Simulation summary

* trigonal Mo₂CClF (P3m1): vdW-DF-cx calculated electronic band gap 0.11 eV
* hexagonal Bi₂Ge₃O₉ (P6₃/m): r2SCAN meta-GGA calculated electronic band gap 3.71 eV
* ZnGeO₃ ilmenite: HSE06 hybrid DFT calculated electronic band gap 4.14 eV
* garnet-type Pr₃Sc₂Ga₃O₁₂: HSE06 hybrid DFT (remark: 4f levels left out) calculated electronic band gap 4.94 eV
* trigonal ZnGeTe₂ (P3m1): HSE06 hybrid DFT calculated electronic band gap 1.54 eV
* monoclinic Ta₂MoH₂ (C2/m): GGA-PBEsol calculated electronic band gap 0.00 eV
* orthorhombic Re₃SnAs₆ (Cmce): r2SCANh calculated electronic band gap 1.38 eV
* tetragonal KMgHF₂ (P4/mmm): an optimally tuned hybrid calculated electronic band gap 10.12 eV
* Ag2GaSe2I (I-4m2): HSE06 hybrid DFT calculated electronic band gap 0.99 eV
* Rb2CaBiI (P4/nmm): DD-RSH-CAM with spin-orbit coupling calculated electronic band gap 2.10 eV
* trigonal SbSeI (P3m1): HSE06 hybrid DFT calculated electronic band gap 1.59 eV; vs measured: SbSeI (Pnma): band gap = 1.7 eV (powder, diffuse reflectance)
* cubic GaP: evGW0 calculated electronic band gap 2.48 eV; vs measured: band gap = 2.24 eV (p-type)
* Cs2CrCl6 (Fm-3m): r2SCAN+U calculated electronic band gap 0.36 eV
* triclinic Ba₃N₂O₂(OH)₄ (P-1): HSE06+D3 calculated electronic band gap 4.62 eV
* trigonal Li₄PdF₂ (P3m1): r2SCAN meta-GGA calculated electronic band gap 0.00 eV
* tetragonal RbAlF₄ (P4/mmm): HSE06 hybrid DFT calculated electronic band gap 9.50 eV
* orthorhombic ordered Sr₀.₅Ca₀.₅TiO₃ (Pmn2₁): G0W0 with spin-orbit coupling calculated electronic band gap 4.07 eV
* triclinic LiBr₃·2H₂O (P1): HSE06 hybrid DFT calculated electronic band gap 3.13 eV
* orthorhombic PbYCuS₃ (Cmcm): DD-r2SCANH with spin-orbit coupling calculated electronic band gap 2.15 eV
* ZrO(ClO2)2 (C2): GW (G₀W₀@r2SCAN) calculated electronic band gap 5.65 eV
* LiMgPt2Sb2 (I-42d): r2SCAN meta-GGA calculated electronic band gap 0.00 eV
* rhombohedral KTl₂BiCl₆ (R-3): HSE06 hybrid DFT calculated electronic band gap 4.68 eV
* monoclinic GeOsS (P2/m): r2SCAN meta-GGA calculated electronic band gap 0.00 eV
* orthorhombic KNaPdTe₂ (Cmc2₁): HSE06 hybrid DFT calculated electronic band gap 1.34 eV